Simulation summary

LiSr3IrO6 (R-3c), Na substituting for Sr, 1 in 12 / PET-OMat-S (machine-learned potential) / substitution energy: 2.94 eV
Pt7SrBa2B2 (C2/m), neutral interstitial B (B(i)), 36-atom cell, from the pure elements / DFT-PBEsol / defect formation energy: 1.40 eV
CuMo (110) surface (P4/mmm), 7.2 Å film / DFT-HSE06 / D(E) averaged from about 0.2 eV below to about 0.2 eV above E_F: 0.640 states/eV per atom
ZnAuNi2 (100) surface (Pmmn), 10.6 Å film / DFT-HSE06 (remark: doubtful: it includes the strain energy of another functional's geometry) / surface formation energy: 1.39 J/m^2
Ga4Zn7Ag (P-3m1), neutral Zn-site vacancy (VZn) (site 1 of 4), 48-atom cell, from the pure elements / DFT-r2SCAN (remark: doubtful: the cell may not be fully relaxed) / defect formation energy: 0.23 eV
SrB2MnO6 (R-3), S-on-O substitution (SO), 1 in 24 / WC (remark: doubtful: it includes the strain energy of another functional's geometry) / substitution energy: 3.73 eV
CoV8 (I4/mmm) / GAM / D(E) averaged from about 0.2 eV below to about 0.2 eV above E_F: 1.229 states/eV per atom
AlPt3 (P4/mbm), Pb-on-Al substitution (PbAl), 1 in 8 / MACE-MPA-0 (machine-learned potential) / substitution energy: 2.90 eV
CuPt5W4 (110) surface (P4/mmm), 7.7 Å film / r²SCAN+SOC / theoretical band gap: 0.00 eV
A15 Nb3Si (Pm-3n), Ru substituting for Nb, 1 in 24 / PET-MAD-S 1.6 (machine-learned potential) / substitution energy: -0.25 eV
Cu2Ag2Co (Fmmm) / TM / D(E) averaged from about 0.4 eV below to about 0.4 eV above E_F: 0.509 states/eV per atom / spin polarization near E_F: -41.85 % / largest atomic spin magnetic moment: 1.580 Bohr magnetons
Ni8Ge (I4/mmm), Cu-on-Ni substitution (CuNi) (next to 1 Ge and 11 Ni), 1 in 24 / DFT-PBEsol / D(E) averaged from about 0.4 eV below to about 0.4 eV above E_F: 1.436 states/eV per atom / spin polarization near E_F: -26.58 % / cell spin magnetic moment: 5.929 Bohr magnetons / largest atomic spin magnetic moment: 0.322 Bohr magnetons
AlGa3N4 (Cm) / r²SCAN+D3(BJ) / theoretical band gap: 2.87 eV; vs measured: AlGa3N4 (alloy, P63mc): band gap = 3.95 eV (film, 106 nm, 300 K, spectroscopic ellipsometry)
Ga11In4GeP4Sb12 (Cm) / DFT-HSE06 / D(E) averaged from about 0.4 eV below to about 0.4 eV above E_F: 0.094 states/eV per atom
Al2Ga3P2Sb3 (Cm) / N12-SX / theoretical E_g (direct): 1.427 eV
TaMoCo4 (C2/m), neutral Mo-on-Co antisite (site 1 of 3), 36-atom cell, from the pure elements / DFT-r2SCAN / defect formation energy: 0.53 eV
Ga3InLa4O12 (P-1) / DFT-r2SCAN / volume: 12.5 Å3/atom
Nb2C (niobium hemicarbide) (Pbcn), Cr-on-Nb substitution (CrNb), 1 in 16 / DFT-HSE06 / D(E) averaged from about 0.4 eV below to about 0.4 eV above E_F: 0.312 states/eV per atom
CuCaO2 (Cmcm) / PET-MAD-S 1.6 (machine-learned potential) / volume: 12.5 Å3/atom
Sn2TiSe6 (C2/m), two-dimensional crystal, 2 layers / r²SCAN+D3(BJ) / valence band maximum below the vacuum level: 6.00 eV
TiGeO4 (Cm), neutral H interstitial, 36-atom cell, from the pure elements / DFT-HSE06 (remark: doubtful: it includes the strain energy of another functional's geometry) / defect formation energy: 0.35 eV
YClBr2 (C2/m), Se-on-Br substitution (SeBr), 1 in 16 / r²SCAN+D3(BJ) / cell spin magnetic moment: 1 Bohr magnetons / largest atomic spin magnetic moment: 0.694 Bohr magnetons
OsLi2Cl6 (R-3), Ta-on-Os substitution (TaOs), 1 in 4 / PBEsol+SOC / D(E) averaged from about 0.4 eV below to about 0.4 eV above E_F: 0.340 states/eV per atom / cell spin magnetic moment: 3.492 Bohr magnetons / largest atomic spin magnetic moment: 0.851 Bohr magnetons / largest magnitude of the atomic orbital moment μ_L: 0.362 Bohr magnetons
chalcopyrite silver thioaluminate (I-42d) / DFT-PBEsol / G_H: 21.12 GPa / isotropic Young's modulus in the Voigt–Reuss–Hill (VRH) scheme: 57.90 GPa / elastic stiffness coefficient c11: 95.55 GPa / elastic stiffness coefficient c12: 66.20 GPa / elastic stiffness coefficient c13: 65.16 GPa / elastic stiffness coefficient c33: 88.67 GPa